DFT-r2SCAN run on K₂C₂ (potassium carbide) [I4₁/acd] finished: band gap pressure coefficient = -11.9 meV/GPa, calculated band gap volume deformation potential = 0.25 eV, calculated direct-gap volume deformation potential a_V = 0.05 eV, hydrostatic bulk modulus = 20.7 GPa
r²SCAN+rVV10 run on C₄H₁₅NO₁₂Si₅ [P2₁] finished: band gap pressure coefficient = 149 meV/GPa, calculated band gap volume deformation potential = -5.04 eV, calculated direct-gap volume deformation potential a_V = -5.06 eV, hydrostatic bulk modulus = 33.8 GPa
r²SCAN+U run on WO₂ (tungsten dioxide) [Fm3̄m] finished: band gap pressure coefficient = -9.6 meV/GPa, calculated band gap volume deformation potential = 2.93 eV, calculated direct-gap volume deformation potential a_V = -3.61 eV, logarithmic derivative of the magnetic moment with respect to volume = 0.11, hydrostatic bulk modulus = 306 GPa
DFT-r2SCAN run on KCuPO4 [Cmce] finished: band gap pressure coefficient = 6.0 meV/GPa, calculated band gap volume deformation potential = -0.25 eV, calculated direct-gap volume deformation potential a_V = 0.11 eV, logarithmic derivative of the magnetic moment with respect to volume = 0.07, hydrostatic bulk modulus = 42.1 GPa
r²SCAN+rVV10 run on Br1 In1 Te1 [P2₁/c] finished: band gap pressure coefficient = -76.5 meV/GPa, calculated band gap volume deformation potential = 1.22 eV, calculated direct-gap volume deformation potential a_V = 1.22 eV, hydrostatic bulk modulus = 16.0 GPa
r²SCAN+U run on Co₂(OH)₃Br (cobalt hydroxybromide) [C2/m] finished: band gap pressure coefficient = -21.9 meV/GPa, calculated band gap volume deformation potential = 1.35 eV, calculated direct-gap volume deformation potential a_V = 1.28 eV, logarithmic derivative of the magnetic moment with respect to volume = 0.03, hydrostatic bulk modulus = 61.5 GPa
DFT-r2SCAN run on H1 La2 N1 Te1 [I4̄m2] finished: band gap pressure coefficient = -26.3 meV/GPa, calculated band gap volume deformation potential = 1.74 eV, calculated direct-gap volume deformation potential a_V = 0.59 eV, hydrostatic bulk modulus = 66.1 GPa
r²SCAN+U run on Ba3 Mn1 O8 Ti2 [P3̄m1] finished: band gap pressure coefficient = -44.5 meV/GPa, calculated band gap volume deformation potential = 3.80 eV, calculated direct-gap volume deformation potential a_V = 2.46 eV, logarithmic derivative of the magnetic moment with respect to volume = 0.00, hydrostatic bulk modulus = 85.4 GPa
r²SCAN+rVV10 run on BSe (boron monoselenide) [Fmm2] finished: band gap pressure coefficient = -180 meV/GPa, calculated band gap volume deformation potential = 5.25 eV, hydrostatic bulk modulus = 29.3 GPa
r²SCAN+rVV10 run on Cl6 H8 N2 Ru1 [Fm3̄m] finished: band gap pressure coefficient = -49.4 meV/GPa, calculated band gap volume deformation potential = 1.13 eV, calculated direct-gap volume deformation potential a_V = 0.47 eV, logarithmic derivative of the magnetic moment with respect to volume = 0.07, hydrostatic bulk modulus = 22.9 GPa
DFT-r2SCAN run on Ag1 F4 Li1 [C2/c] finished: band gap pressure coefficient = -48.2 meV/GPa, calculated band gap volume deformation potential = 1.86 eV, calculated direct-gap volume deformation potential a_V = 1.58 eV, hydrostatic bulk modulus = 38.5 GPa
r²SCAN+rVV10 run on C₂₂H₂₄N₂O₆ [P1̄] finished: band gap pressure coefficient = -147 meV/GPa, calculated band gap volume deformation potential = 2.15 eV, calculated direct-gap volume deformation potential a_V = 0.54 eV, hydrostatic bulk modulus = 14.7 GPa
DFT-r2SCAN run on anti-ReO3 copper(I) nitride finished: band gap pressure coefficient = -26.9 meV/GPa, calculated band gap volume deformation potential = 3.47 eV, calculated direct-gap volume deformation potential a_V = 3.15 eV, hydrostatic bulk modulus = 129 GPa [observed: bulk modulus = 114 GPa (powder, synchrotron X-ray diffraction in a diamond anvil cell)]
r²SCAN+U run on wolframite-type MnReO₄ [P2/c] finished: band gap pressure coefficient = -19.0 meV/GPa, calculated band gap volume deformation potential = 2.43 eV, calculated direct-gap volume deformation potential a_V = 1.40 eV, logarithmic derivative of the magnetic moment with respect to volume = 0.27, hydrostatic bulk modulus = 128 GPa
r²SCAN+rVV10 run on C₂H₄Li₂N₂O₆S [P2₁/c] finished: band gap pressure coefficient = -3.3 meV/GPa, calculated band gap volume deformation potential = 0.13 eV, calculated direct-gap volume deformation potential a_V = 0.06 eV, hydrostatic bulk modulus = 38.8 GPa
r²SCAN+U run on Co1 Mg30 Ni1 O32 [P4/mmm] finished: band gap pressure coefficient = -5.4 meV/GPa, calculated band gap volume deformation potential = 0.91 eV, logarithmic derivative of the magnetic moment with respect to volume = -0.01, hydrostatic bulk modulus = 169 GPa
DFT-r2SCAN run on LiP5 [Pna21] finished: band gap pressure coefficient = -72.7 meV/GPa, calculated band gap volume deformation potential = 2.69 eV, calculated direct-gap volume deformation potential a_V = 2.68 eV, hydrostatic bulk modulus = 37.1 GPa
r²SCAN+rVV10 run on NaCl-type potassium iodide finished: band gap pressure coefficient = 193 meV/GPa, calculated band gap volume deformation potential = -2.71 eV, calculated direct-gap volume deformation potential a_V = -2.71 eV, hydrostatic bulk modulus = 14.0 GPa [observed: pressure slope of the gap = 171 meV/GPa (NaCl structure, from shift of lowest exciton absorption peak, up to 3 kbar, UV absorption under pressure), bulk modulus = 12.4 GPa (rock-salt)]
DFT-r2SCAN run on Co1 Li1 N2 Sr2 [P4₂/mnm] finished: band gap pressure coefficient = -3.3 meV/GPa, calculated band gap volume deformation potential = 0.23 eV, logarithmic derivative of the magnetic moment with respect to volume = 0.30, hydrostatic bulk modulus = 69.7 GPa
r²SCAN+rVV10 run on Mg2In2SeS4 [P-3m1] finished: band gap pressure coefficient = 52.5 meV/GPa, calculated band gap volume deformation potential = -2.15 eV, calculated direct-gap volume deformation potential a_V = -2.15 eV, hydrostatic bulk modulus = 40.9 GPa
DFT-r2SCAN run on Dy3FeGaSe7 [P63] (remark: 4f levels left out; 4f moments left out) finished: band gap pressure coefficient = -20.9 meV/GPa, calculated band gap volume deformation potential = 1.19 eV, calculated direct-gap volume deformation potential a_V = 0.47 eV, logarithmic derivative of the magnetic moment with respect to volume = 0.14, hydrostatic bulk modulus = 56.9 GPa
r²SCAN+rVV10 run on chalcopyrite silver aluminium telluride finished: band gap pressure coefficient = 84.5 meV/GPa, calculated band gap volume deformation potential = -4.22 eV, calculated direct-gap volume deformation potential a_V = -4.22 eV, hydrostatic bulk modulus = 50.0 GPa
DFT-r2SCAN run on pyrochlore yttrium zirconate finished: band gap pressure coefficient = -12.3 meV/GPa, calculated band gap volume deformation potential = 2.18 eV, calculated direct-gap volume deformation potential a_V = 2.51 eV, hydrostatic bulk modulus = 177 GPa
r²SCAN+U run on Fe1 Li1 O4 Si1 [Pc] finished: band gap pressure coefficient = 20.9 meV/GPa, calculated band gap volume deformation potential = -1.22 eV, calculated direct-gap volume deformation potential a_V = -1.29 eV, logarithmic derivative of the magnetic moment with respect to volume = 0.02, hydrostatic bulk modulus = 58.2 GPa